First-principles data

Hg4TeS3 [P-43m, no. 215]
functional: DFT-PBEsol
bulk modulus K: 54 GPa

BeCdSeTe [P3m1, no. 156]
functional: DFT-PBEsol
bulk modulus K: 50 GPa

rocksalt PbS
functional: DFT-PBE
bulk modulus K: 53 GPa
measured: bulk modulus 62.8 GPa (rocksalt (B1))

GeSiC2 [R3m, no. 160]
functional: DFT-PBEsol
bulk modulus K: 182 GPa

TiSi3C4 [P-4m2, no. 115], (001) plane strained biaxially by +2%
functional: DFT-PBEsol
bulk modulus K: 187 GPa

Sn3SiO8 [Immm, no. 71]
functional: PET-OMAD-S (machine-learned potential)
bulk modulus K: 199 GPa

In2AlCu3O6 [C2/m, no. 12]
functional: PET-OMAD-S (machine-learned potential)
bulk modulus K: 147 GPa

PtRh3 [Pm-3m, no. 221]
functional: PET-OMAD-S (machine-learned potential)
bulk modulus K: 299 GPa

InTe-II
functional: DFT-PBEsol
bulk modulus K: 49 GPa
measured: bulk modulus 69.7 GPa (6-coordinate)

alpha-MoB2, at p = 20 GPa
functional: PET-OMAD-S (machine-learned potential)
bulk modulus K: 372 GPa
measured: MoB2 (P6/mmm): bulk modulus 317 GPa (powder, synchrotron XRD in a diamond anvil cell to 32.1 GPa)

AlInN2 [R3m, no. 160], (0001) plane strained biaxially by -1.5%
functional: DFT-PBEsol
bulk modulus K: 176 GPa

rocksalt CsH
functional: DFT-PBE
bulk modulus K: 9 GPa
measured: bulk modulus 8 GPa (NaCl structure)

PbCuLi2 [F-43m, no. 216]
functional: DFT-PBEsol
bulk modulus K: 51 GPa

delafossite AlCuO2 [R-3m, no. 166]
functional: PBEsol+D3
bulk modulus K: 186 GPa
measured: bulk modulus 200 GPa (high-pressure X-ray diffraction)

Ti2ZrVN2 [Amm2, no. 38]
functional: PET-OMAD-S (machine-learned potential)
bulk modulus K: 208 GPa

CsCl-type AlIr, at p = 2.5 GPa
functional: DFT-PBEsol
bulk modulus K: 261 GPa